First-principles data

At the r²SCAN+D3 level, As2EuIn2 [P63/mmc] shows a net magnetic moment of 1.40 μB/atom. Experiment gives it a saturation moment per atom of 1.38 μB (single crystal, in a saturating field, 2 K, magnetization isotherm).
At the DFT (LDA) level, perovskite GdMnO3 shows a lattice constant a of 5.466 Å, a lattice constant b of 7.423 Å and a lattice constant c of 5.184 Å. Experiment gives it a = 5.318, b = 5.866, c = 7.431 Å (orthorhombic distorted perovskite (Pbnm), single crystal, Pbnm setting, on the paper's own axes).